- SrMg2Sb2 (P-3m1): PET-MAD-S 1.6 (machine-learned potential) V/N 30 Å3/atom; vs experimental value: volume = 29.96 Å³/atom (diffraction)
- bcc lithium metal, -0.8% biaxial strain in the (001) plane: r²SCAN electronic DOS in a window of about ±0.2 eV centered on the Fermi energy 0.439 states/eV per atom, average Fermi velocity 9.303 10⁵ m/s, direction-averaged ωp 6.955 eV, basal-plane Drude plasma energy ħω_p 6.962 eV, Drude plasma energy ħω_p along the c axis 6.939 eV, product of resistivity and electron mean free path, averaged over directions 9.685 10⁻¹⁶ Ω m²; vs experimental value: unstrained Li (Im-3m): plasma energy = 6.4 eV (Drude fit to optical data), plasma energy = 6.4 eV (by fitting optical data)